| crystal | space group | system | functional | remark | result | lab value |
|---|---|---|---|---|---|---|
| orthorhombic ordered Hf0.5Zr0.5As2 | Pmn21, #31 | (100) facet, 7.3 Å thick film | LDA | - | vacuum work function 4.7 eV | - |
| wurtzite ZnS | P63mc | (10-10) surface, 16.7 Å film | PBE | - | electron affinity 3.9 eV | ZnS (phase not stated): electron affinity = 3.82 eV (300 K) |
| tetragonal NaLiAsPN4 | I-4, #82 | neutral phosphorus-on-lithium antisite (PLi), supercell size: 32 atoms, reference: pure elements | r2SCAN+D4 | - | defect formation energy 5.8 eV | - |
| cubic Ag3SbO4 | P-43n, #218 | - | SevenNet-0 (machine-learned potential) | - | Hill shear modulus 10.93 GPa; modulus of elasticity (Hill average) 31.25 GPa; C11 93.47 GPa; C12 63.45 GPa; C44 8.83 GPa; Γ-point frequency of the computational cell's topmost phonon branch 613.5 cm^-1 | - |
| B1 YN | - | - | HSE06@PBE | - | calculated Eg^dir 1.639 eV | smallest direct gap = 1.45 eV (powder, optical absorption edge) |
| KCd4P3 | R-3m | neutral P vacancy (4-fold site), under -3% of biaxial strain in the (0001) plane, 32-atom cell, from the pure elements | r2SCAN+D3(BJ) | doubtful: it includes the strain energy of another functional's geometry | defect formation energy 1.8 eV | - |
| HfZr2AlC4 | Pmmm | neutral Zr-on-Hf antisite, 32-atom cell, from the pure elements | PBEsol | - | defect formation energy 0.2 eV | - |
| orthorhombic ZrPtSi2 | Pmc21, #26 | - | PBEsol | - | mean atomic volume 16 A^3/atom | - |
| tetragonal BaCdSbF | P4/nmm, #129 | (100) facet, 4.6 Å thick film | rev-vdW-DF2 | doubtful: it includes the strain energy of another functional's geometry | E_surf 0.6 J/m² | - |
| Ca2MgNi3H9 | P-3m1 | - | PBEsol | - | crystallographic density Dx 3.993 g cm⁻³; mean distance to the closest neighbouring atom 1.843 Å; cell length a 4.830 Å; lattice constant c 5.962 Å; average nearest-neighbor distance around Ca (CN = 12) 2.420 Å; average nearest-neighbor distance around Mg (CN = 12) 2.425 Å | - |
| AgHF2 | R-3m | (11-20) surface, 7.4 Å film | PBE | doubtful: it includes the strain energy of another functional's geometry | E_surf 0.1 J/m² | - |
| AlSb | - | - | PBE0 | - | calculated VBM–CBM gap 2.5 eV | band gap = 1.62 eV (cubic, 298 K) |